Simulation summary

formula  symmetry  case  theory  remark  volume [Å³/atom]  expt.
NaAg2YCl6  R-3  -  SevenNet-l3i5 (machine-learned potential)  -  27.5  -
TaAu5  Cmmm  -  MACE-MPA-0 (machine-learned potential)  doubtful: it relaxed to a cell whose proportions differ from the given one's by over 8%  18.0  -
Ga5AlP4Sb2  Pmm2  -  r²SCAN  -  22.9  -
Au2HgCl3I  P1  -  r²SCAN  -  30.7  -
NiAg3  I4/mmm  -  EAM (force field)  -  15.9  -
Na2PdH6  Fm-3m  uniaxially strained by +1% along [001]  r2SCAN+D3(BJ)  -  10.3  -
HP-clinoenstatite magnesium metasilicate  -  at 2 GPa  r²SCAN  -  9.9  MgSiO3 (Pbca) at ambient pressure: volume 10.43 Å³/atom (diffraction)
TiNi2Si2  I4/mmm  -  GGA-PBEsol  -  12.6  -
chalcopyrite copper aluminium diselenide  -  uniaxially strained by +2.25% along [110]  GGA-PBEsol  -  21.4  unstrained CuAlSe2 (I-42d): volume 21.54 Å³/atom (diffraction)
In4GaP3Sb2  R3m  +0.8% biaxial strain in the (11-20) plane  GGA-PBEsol  -  28.1  -
Mo2Si  P-3m1  -  MS2  -  14.5  -
hexagonal perovskite Ba5Ta4O15  -  uniaxially strained by +1.6% along [1-100]  GGA-PBEsol  -  14.2  unstrained Ba5Ta4O15 (P-3m1): volume 14.23 Å³/atom (diffraction)
ordered Zn0.25Hg0.75Se  P-43m  -  PET-MAD-S 1.6+D3(BJ) (machine-learned potential)  -  27.3  -
ZrCo4Cu  F-43m  -  r²SCAN  doubtful  12.7  -
KAlSe2  I-42d  -  GGA-PBEsol  -  28.1  -
TiZrCrMo3  R3m  -  r2SCAN+rVV10  -  16.6  -
ordered BeZn0.25Cd0.75Se2  P1  -  r²SCAN  -  21.6  -
Mo2PdSi3  Amm2  -  HSE  -  13.9  -
NbIn2  P4/mmm  -  r²SCAN  -  21.6  -
ordered HgS0.75Te0.25  Amm2  -  r2SCAN+D3(BJ)+SOC  -  27.5  -
ordered TaSe0.75S1.25  P3m1  -  optB88-vdW  -  20.9  -
Zn2Sn2S3Se  Cm  -  r²SCAN  -  24.7  -
SnZrS2Te2  Cm  -  rev-vdW-DF2  -  28.5  -
La2Zr3Zn2  R3m  -  HSE  -  25.1  -